First-principles data

When Ti [P6/mmm] (under an applied pressure of 12 GPa) is calculated with PET-OMAD-S (machine-learned potential) (remark: without LO-TO splitting), the highest zone-center phonon frequency is 228 cm⁻¹.

We ran GGA-PBE on D022 TiAl3 (remark: without LO-TO splitting) and found that its highest zone-center phonon frequency is 344 cm⁻¹.

We ran PET-OMat-S (machine-learned potential) on HfVWC2 [R3m] (remark: without LO-TO splitting) and found that its highest zone-center phonon frequency is 655 cm⁻¹.

We ran r²SCAN on Pt2Si [I4/mmm] (at 3 GPa) (remark: without LO-TO splitting) and found that its highest zone-center phonon frequency is 343 cm⁻¹.

When CuInTe2 [I-42d] is calculated with GGA-PBEsol (remark: without LO-TO splitting), the highest zone-center phonon frequency is 180 cm⁻¹.

We ran GGA-PBEsol on 2H-SiC (-1.5% equibiaxial strain in (0001)) (remark: without LO-TO splitting) and found that its highest zone-center phonon frequency is 843 cm⁻¹. Measurements on unstrained SiC (3-layer polytype, F-43m) find a highest zone-centre phonon of 795 cm⁻¹ (Raman).

When BaMg2Sb2 [P-3m1] (-1.6% equibiaxial strain in (0001)) is calculated with GGA-PBEsol (remark: without LO-TO splitting), the highest zone-center phonon frequency is 239 cm⁻¹.

When ZrVN2 [R-3m] is calculated with PET-OMAD-S (machine-learned potential) (remark: without LO-TO splitting), the highest zone-center phonon frequency is 586 cm⁻¹.

We ran PET-MAD-S 1.6 (machine-learned potential) on PtRh [P-3m1] (remark: without LO-TO splitting) and found that its highest zone-center phonon frequency is 230 cm⁻¹.

When cubic antiperovskite MgCNi3 (+1% equibiaxial strain in (001)) is calculated with PET-MAD-S 1.6 (machine-learned potential) (remark: without LO-TO splitting), the highest zone-center phonon frequency is 624 cm⁻¹.

We ran GGA-PBEsol on K2CuBr4 [P4/mmm] (remark: without LO-TO splitting) and found that its highest zone-center phonon frequency is 232 cm⁻¹.

We ran PET-OMat-S (machine-learned potential) on LaAuGa [P63/mmc] (remark: without LO-TO splitting) and found that its highest zone-center phonon frequency is 163 cm⁻¹.

When SrPd2Ge2 [I4/mmm] is calculated with GGA-PBEsol (remark: without LO-TO splitting), the highest zone-center phonon frequency is 203 cm⁻¹.

When NaCl-type SrTe (uniaxial strain ε = -1% along [001]) is calculated with GGA-PBEsol (remark: without LO-TO splitting), the highest zone-center phonon frequency is 129 cm⁻¹.

We ran GGA-PBEsol on B3 BeSe (remark: without LO-TO splitting) and found that its highest zone-center phonon frequency is 510 cm⁻¹. Experimentally, BeSe (F-43m) has a highest zone-centre phonon of 501 cm⁻¹ (film, Raman scattering).

When Hf2CuAl [Fm-3m] is calculated with PET-MAD-S 1.6 (machine-learned potential) (remark: without LO-TO splitting), the highest zone-center phonon frequency is 311 cm⁻¹.

When NbRuRhCu [P4mm] is calculated with GGA-PBEsol (remark: without LO-TO splitting), the highest zone-center phonon frequency is 238 cm⁻¹.

When TiTa2Al [P4/mmm] is calculated with r²SCAN (remark: without LO-TO splitting), the highest zone-center phonon frequency is 299 cm⁻¹.

We ran GGA-PBEsol on delafossite CuGaO2 [R-3m] (+1.2% biaxial strain in the (0001) plane) (remark: without LO-TO splitting) and found that its highest zone-center phonon frequency is 698 cm⁻¹. In experiments on unstrained CuGaO2 (rhombohedral delafossite, R-3m), the highest zone-centre phonon is 729 cm⁻¹ (Raman spectroscopy).

We ran GGA-PBEsol on defect chalcopyrite CdGa2S4 [I-4] (remark: without LO-TO splitting) and found that its highest zone-center phonon frequency is 359 cm⁻¹. In the lab, CdGa2S4 (I-4) shows a highest zone-centre phonon of 367 cm⁻¹ (infrared reflectivity).

When B2 NiAl [Pm-3m] is calculated with GGA-PBE (remark: without LO-TO splitting), the highest zone-center phonon frequency is 289 cm⁻¹.

When AlN (uniaxial strain ε = +3% along [1-100]) is calculated with GGA-PBEsol (remark: without LO-TO splitting), the highest zone-center phonon frequency is 707 cm⁻¹. In the lab, AlN (F-43m) shows a highest zone-centre phonon of 646 cm⁻¹ (film, infrared spectroscopic ellipsometry).

When AgAuI2 [I4/mcm] is calculated with GGA-PBEsol (remark: without LO-TO splitting), the highest zone-center phonon frequency is 155 cm⁻¹.

We ran PET-OMAD-S (machine-learned potential) on wurtzite CdS (remark: without LO-TO splitting) and found that its highest zone-center phonon frequency is 294 cm⁻¹. Experiment gives CdS (F-43m) a highest zone-centre phonon of 246 cm⁻¹ (film, 4.1 nm, 100 K, in situ resonant Raman).

When CsCl-type MgAg (+4.5% equibiaxial strain in (001)) is calculated with PBE+D3(BJ) (remark: doubtful: the k-mesh, or the interpolation on it, may be too coarse; without LO-TO splitting), the highest zone-center phonon frequency is 203 cm⁻¹.

When rock-salt ScSb [Fm-3m] is calculated with GGA-PBEsol (remark: without LO-TO splitting), the highest zone-center phonon frequency is 222 cm⁻¹.

When InScN2 [P-4m2] is calculated with PET-OMat-S (machine-learned potential) (remark: without LO-TO splitting), the highest zone-center phonon frequency is 567 cm⁻¹.

When TiZrC2 [I41/amd] is calculated with r²SCAN (remark: without LO-TO splitting), the highest zone-center phonon frequency is 614 cm⁻¹.

When rutile-type OsO2 is calculated with GGA-PBEsol (remark: without LO-TO splitting), the highest zone-center phonon frequency is 733 cm⁻¹. In experiments on OsO2 (P42/mnm), the highest zone-centre phonon is 726 cm⁻¹ (single crystal, polarized Raman).

We ran GGA-PBEsol on KNbO2 [P63/mmc] (remark: without LO-TO splitting) and found that its highest zone-center phonon frequency is 661 cm⁻¹.

We ran GGA-PBEsol on WMoCSi [P3m1] (remark: without LO-TO splitting) and found that its highest zone-center phonon frequency is 618 cm⁻¹.

We ran GGA-PBEsol on OsSe2 [Pnnm] (remark: without LO-TO splitting) and found that its highest zone-center phonon frequency is 309 cm⁻¹.